DFT results

Crystal  Space group  Case  Theory  Result  measured
rhombohedral FeF3  R-3c, No. 167  -  LDA  largest on-site spin moment 4.111 Bohr magnetons  ordered moment 4.45 μB (rhombohedral, for Fe, neutron diffraction)
LuYAl2O6  R32  -  SevenNet-l3i5 (machine-learned potential)  volume per atom 10.2 Å3/atom  -
TaNb2WRu2  P4mm, No. 99  -  r²SCAN  DOS near E_F (about ±0.2 eV) 0.803 states/eV per atom  -
erlichmanite (OsS2)  -  -  BLYP  volume per atom 16.2 Å3/atom  volume 14.79 Å³/atom (diffraction)
TiC  P6_3mc, No. 186  -  MACE-MPA-0 (machine-learned potential)  formation energy per atom -0.49 eV/atom  TiC (Fm-3m): formation enthalpy -43.85 kcal/mol (298 K)
Na3InF6  Fm-3m  at 20 GPa  MACE-MPA-0+D3(BJ) (machine-learned potential)  lowest zone-center optical phonon frequency (negative if imaginary) -217.7 cm^-1  -
In2Sb2SeTe5  R3m  -  PBE+D3(BJ)  formation energy per atom -0.21 eV/atom  -
Ta2W3Ge5Si5  Cm  -  GGA-PBEsol  min. Ta–1NN distance 2.656 Å; longest Ta bond length in the first coordination shell 2.741 Å  -
CuGaSe2  P4/mmm, No. 123  -  GGA-PBEsol  DOS near E_F (about ±0.2 eV) 0.401 states/eV per atom; average electron speed at the Fermi level 7.590 10⁵ m/s; ΔE (vs. I-42d phase) 201.7 meV/atom  -
antiperovskite Ti3InC  Pm-3m  -  GGA-PBEsol  Poisson's ratio from the Hill-averaged bulk and shear moduli 0.240; isotropic aggregate V_P 6.943 km/s; transverse wave speed c_T in a polycrystalline solid 4.060 km/s; Debye temperature from elastic constants 545.7 K  -
cubic SrF2  Fm-3m  +1.2% biaxial strain in the (110) plane  GW (G0W0@PBE)  calculated smallest direct gap 10.26 eV  -
ordered Nb0.5Ta0.5  P4/mmm, No. 123  same cell size and shape as HfTa  AM05  lowest zone-center optical phonon frequency (negative if imaginary) 107.5 cm^-1  -